First-principles data

WFe2Ni in P4/mmm, under 2.5 GPa by PBEsol+DMFT → largest local d moment surviving at long times in the paramagnet 0.621 μ_B, largest instantaneous d-shell magnetic moment 1.867 μ_B, quasiparticle mass enhancement 1.841
NbTi3N4 in Pmmm, lattice fixed to that of HfTi3N4 by LDA → theoretical VBM–CBM gap 0.00 eV
CaRuRhAs2 in I-4m2 by GGA-PBEsol → density of states within about 0.2 eV of the Fermi energy 0.398 states/eV per atom, G_VRH 50.69 GPa, isotropic Young's modulus in the Voigt–Reuss–Hill (VRH) scheme 130.3 GPa, C11 210.1 GPa, C12 99.14 GPa, C13 66.56 GPa
Hf3Pd in P4/mmm by LDA (remark: without LO-TO splitting) → highest Γ-point phonon frequency 166 cm⁻¹
Sn3InO in Pm-3m by HSE06 → atomic volume 22.9 Å^3/atom
CsLiPtF6 in P312 by SOGGA → theoretical VBM–CBM gap 2.66 eV
MgY3O in Pm-3m by LDA (remark: without LO-TO splitting) → highest Γ-point phonon frequency 401 cm⁻¹
Li2H4O2BrI in Pmm2, -0.5% axial strain in the [001] direction by GW (G₀W₀@r2SCAN) → theoretical VBM–CBM gap 6.55 eV
Cu6GaGe in P-6m2, on the lattice of Cu6SnGe by LDA → density of states within about 0.2 eV of the Fermi energy 0.319 states/eV per atom
Zr2MgIn in Cmmm by HSE06 → theoretical VBM–CBM gap 0.00 eV
post-perovskite MgGeO3 by GGA-PBEsol (remark: without LO-TO splitting) → highest Γ-point phonon frequency 727 cm⁻¹; vs experimental value: MgGeO3 (R-3): highest zone-centre phonon = 722 cm⁻¹ (powder, Raman and infrared spectroscopy)
Mg4IrRhGe2 in P-6m2 by GGA-PBEsol → formation enthalpy -0.49 eV/atom
Au3Sn6BiSb2 in C2/m, +1.5% axial strain in the [001] direction by GGA-PBEsol → density of states within about 0.4 eV of the Fermi energy 0.478 states/eV per atom
ZrVNi2Ge4 in P4mm by r2SCAN+rVV10 → theoretical VBM–CBM gap 0.00 eV
Pb3Nb2O8 in R-3m by GGA-PBEsol → effective mass of electrons 1.45 m_e
ZrCuSn in P6_3mc, (0001)-plane biaxial strain: +1.5% by LDA → lowest zone-center optical phonon frequency (negative if imaginary) 95.62 cm⁻¹